Computed values

Task: estimate the DFT-r2SCAN result for alpha-Ta (-1.5% equibiaxial strain in (111), other strain components zero).
Answer: in-plane ρ0 × λ (⊥ c) 4.221 10⁻¹⁶ Ω m², (ρλ)_c 4.179 10⁻¹⁶ Ω m², energy relative to the unstrained structure 11.58 meV/atom and avg. in-plane stress (+ = tension) -7.149 GPa

Q: What does DFT-HSE06 give for Hf3NbC4 in Cmmm, no. 65?
A: The electronic density of states near the Fermi level (within about 0.2 eV) is 0.157 states/eV per atom, the Hill-averaged shear modulus GH is 216.4 GPa, the Hill Young's modulus EH is 512.1 GPa, the Poisson's ratio (Voigt–Reuss–Hill average) is 0.183, the speed of sound (longitudinal, polycrystalline) is 6.926 km/s and the S-wave velocity of the polycrystalline material is 4.313 km/s.

Task: estimate the PBE0 result for YCrF6 in R-3, no. 148 (-4.5% equibiaxial strain in (0001), other strain components zero).
Answer: highest spin magnetic moment among all atomic sites 2.574 Bohr magnetons, energy relative to the unstrained structure 5.197 meV/atom and avg. in-plane stress (+ = tension) -0.976 GPa

Q: What does DFT-PBEsol give for ordered Sc0.25In0.5Al0.25N in Cmmm, no. 65?
A: The bulk modulus is 202 GPa.

Q: What does r2SCAN+SOC give for Ba4PdP in P2/m, no. 10?
A: The electronic density of states near the Fermi level (within about 0.4 eV) is 0.681 states/eV per atom.

Task: estimate the DFT-r2SCAN result for Al4ZrSiO10 in Amm2.
Answer: theoretical density 3.953 g/cm³, mean nearest-neighbor separation 1.824 Å, a-axis length 9.796 Å, lattice parameter b 3.548 Å, c lattice constant 9.362 Å and average bond length from Si to its 6 closest atoms 1.821 Å

Q: What does MACE-MPA-0 (machine-learned potential) give for SrCdO2 in P4/mmm?
A: The heat of formation is -2.0 eV atom⁻¹.

Task: estimate the r2SCAN+D3(BJ) result for NbTe2Br2 in P-1, no. 2 (biaxial ε∥ = +3%, (001) plane).
Answer: distance from Br to its farthest first-shell neighbor 2.873 Å and strain along the (001) plane normal -2.010 %

Q: What does DFT-HSE06 give for ordered Sn0.25Si0.75 in P-3m1, no. 164?
A: The volume per atom is 23 A^3/atom.

Task: estimate the DFT-PBEsol result for Na3Ba2CaP2Sb in Amm2, no. 38 (remark: doubtful).
Answer: static relative permittivity 25

Task: estimate the DFT-PBEsol result for ordered Rb0.5Na0.5CaAs0.5Sb0.5 in P4mm, no. 99.
Answer: hole conductivity effective mass (directional harmonic mean) 0.933 m_0

Q: What does rev-vdW-DF2 give for hcp Ru?
A: The volume per atom is 14 A^3/atom.
Measurements on it find a volume of 13.55 Å³/atom (diffraction).

Task: estimate the r2SCAN+rVV10 result for TiNbAl2 in P4/mmm, no. 123.
Answer: in-plane ρ0 × λ (⊥ c) 11.19 10⁻¹⁶ Ω m² and (ρλ)_c 9.445 10⁻¹⁶ Ω m²

Task: estimate the DFT-PBEsol result for ordered Ta0.5Nb0.5Co2Al3 in I4/mmm, no. 139.
Answer: volume per atom 13 A^3/atom

Task: estimate the TASK result for FrNa2AsSe4 in I-42m (remark: doubtful).
Answer: hole conductivity effective mass (directional harmonic mean) 1.990 m_0

Q: What does DFT-HSE06 give for BaPdHgIn in R3m, no. 160?
A: The volume per atom is 29 A^3/atom.

Task: estimate the DFT-r2SCAN result for Sr2AuGe in Amm2, no. 38 (lattice fixed to that of Sr2IrGe).
Answer: mean nearest-neighbor separation 2.876 Å and ⟨d⟩ from the Au site to its 2 NNs 2.571 Å

Q: What does DFT-HSE06 give for RuCoPbO6 in P312, no. 149 (remark: doubtful)?
A: The volume per atom is 11 A^3/atom.

Task: estimate the PET-MAD-S 1.6 (machine-learned potential) result for TiMoCN in I-4m2, no. 119 (remark: without LO-TO splitting).
Answer: ω_max(Γ) 587 cm⁻¹

Q: What does DFT-r2SCAN give for chalcopyrite CdGeP2 in I-42d, no. 122?
A: The theoretical energy band gap is 1.2 eV.
In the lab, it shows a band gap of 1.8 eV.

Task: estimate the DFT-PBEsol result for Li2AuSi in F-43m, no. 216.
Answer: electron-phonon coupling strength λ 0.413 and conduction-electron mean free path at room temperature 11.40 nm

Task: estimate the PET-MAD-S 1.6 (machine-learned potential) result for ordered In0.8Ga0.2P in R3m, no. 160.
Answer: heat of formation -0.4 eV atom⁻¹

Q: What does SG4 give for chalcopyrite CdSnAs2 in I-42d, no. 122?
A: The volume per atom is 28 A^3/atom.

Task: estimate the DFT-PBEsol result for BaCa2P2 in P-3m1 (-1.5% uniaxial strain along [11-20]).
Answer: static relative permittivity 16